## ScPd4Ga2Al [R-3m], (10-10) surface, 6.3 Å film
r²SCAN results
mean distance to the nearest neighbour: 2.557 Å
distance between the film's outermost nuclei: 5.144 Å
shortest distance between two atoms: 2.406 Å

## BaNiGe [Cmce, no. 64], (001) surface, 3.9 Å thick film
r²SCAN results
ionization potential: 4.28 eV

## MgAl2Se2S2 [C2, no. 5]
r²SCAN results
volume: 23.5 Å³ per atom

## MnNi14As [P4/mmm, no. 123], neutral O_i center, periodic cell with 32 atoms
PBEsol results
density of states within about 0.4 eV of the Fermi level: 1.421 states/eV per atom
spin polarisation near the Fermi level: -29.94 %
net spin moment of the cell: 18.04 μB
largest spin moment on one atom: 3.117 μB

## Nb3Ir5 [Amm2, no. 38]
HSE06 results
volume: 15.2 Å³ per atom

## NaCrSe2 [R3m], (11-20) surface, 7.4 Å film
PBEsol results
largest spin moment on one atom: 2.980 μB

## InGaS2 [C2/c, no. 15], (001) surface, 11.9 Å thick film
HSE06 results
ionization potential: 5.30 eV

## CsRbY2Se4 [P-6m2], (11-20) surface, 8.4 Å film
PBEsol results
surface energy: 0.52 J/m²

## InSbSe3, Pb_In center in a sheet, 1 in every 4 substituted
LDA results
remark: doubtful
work function: 5.52 eV

## Hf2IrCo2, (100) film, about 10 Å thick (on the ordered crystal's own axes), with Ru for the outermost Co
HSEsol results
density of states within about 0.2 eV of the Fermi level: 0.558 states/eV per atom

## La2AlSi, (110)-oriented slab, slab thickness of about 10 Å, indexed in the ordered cell, La atoms nearest the surface replaced with Y
SG4 results
work function: 3.00 eV

## Cs2NaScH6 [Fm-3m, no. 225], (110) surface, 6.3 Å thick film
HSE06 results
calculated smallest direct gap: 4.236 eV

## GaAlNP [Pmc21, no. 26], C_N center, 1 in every 8 substituted
r²SCAN results
substitution energy: 2.68 eV

## BaCaSi [Pnma, no. 62], (010) surface, 12.5 Å thick film
BLYP results
ionization potential: 2.50 eV

## Ag3Te2 [P-421m, no. 113]
r²SCAN results
volume: 26.2 Å³ per atom

## Y2Ga3Al3 [R-3m, no. 166], (10-11) surface, 10.4 Å thick film
r²SCAN results
density of states within about 0.2 eV of the Fermi level: 0.409 states/eV per atom

## LaPdTl [P31m, no. 157], neutral La_Pd center (9-fold site), periodic cell with 27 atoms
HSE06 results
density of states within about 0.4 eV of the Fermi level: 0.545 states/eV per atom

## Ta2MoAlN2 [P21/m, no. 11], W_Ta center (site 1 of 2), 1 in every 8 substituted
PBEsol results
substitution energy: 1.93 eV

## NbCuSn [Pnma, no. 62], (010) surface, 3.9 Å thick film
r²SCAN+D3(BJ)-ATM results
surface energy: 1.68 J/m²

## Y2PbTe4 [C2/m, no. 12], (001) surface, 20.4 Å thick film
PBEsol results
ionization potential: 5.40 eV

## BaSr2CrF8 [P-1, no. 2], neutral Cu_i center, periodic cell with 36 atoms
PBEsol+DMFT results
largest lasting moment of a d shell in the paramagnet: 3.935 μB
largest instantaneous moment of a d shell: 3.961 μB

## HfVS2Se2, sheet
r²SCAN results
net magnetic moment: 0.18 μB per atom

## Te4O6ClF3 [P1]
r²SCAN+D3(BJ) results
remark: doubtful
hole mass (harmonic mean over directions): 2.937 m_e

## MgSc3In2, (10-10)-oriented slab, ~9 Å thick ({211} of the parent cubic lattice), outermost In replaced by Pb
PBEsol results
density of states within about 0.2 eV of the Fermi level: 1.075 states/eV per atom

## SrMg4Ag2 [P42/mnm], (001) surface, 6.8 Å film
r²SCAN results
work function: 3.32 eV

## Nb5Se4 [I4/m, no. 87], Hf_Nb center (12-fold site), 1 in every 15 substituted
MS-B86bl results
remark: doubtful: it includes the strain energy of another functional's geometry
substitution energy: -0.16 eV

## PdMoP2 [P63/mmc, no. 194], neutral P_i center, periodic cell with 32 atoms
vdW-DF-cx results
density of states within about 0.4 eV of the Fermi level: 0.357 states/eV per atom

## MoFe4Pt [F-43m], neutral Fe-on-Pt antisite, 24-atom cell, from the pure elements
r²SCAN+rVV10 results
remark: doubtful
formation energy: 1.32 eV

## Fe3Sn [P63/mmc, no. 194]
r²SCAN results
density of states within about 0.4 eV of the Fermi level: 0.517 states/eV per atom
spin polarisation near the Fermi level: -25.86 %
largest spin moment on one atom: 2.599 μB
lab value: ordered moment 2.2 μB (for Fe, saturation magnetisation)

## YSc2Pd4In [R-3m], La substituting for Y, 1 in 4
PBEsol results
lattice constant a: 4.689 Å
lattice constant c: 23.07 Å
mean distance from the doped site to its 8 nearest neighbours: 2.939 Å
change in volume per atom: 1.134 %

## Sc6As5Te [C2/m, no. 12], W_Sc center (site 2 of 2), 1 in every 18 substituted
r²SCAN results
substitution energy: 4.97 eV

## Sr3PbTe4 [P4/mmm, no. 123], (110) surface, 9.8 Å thick film
LDA results
ionization potential: 4.65 eV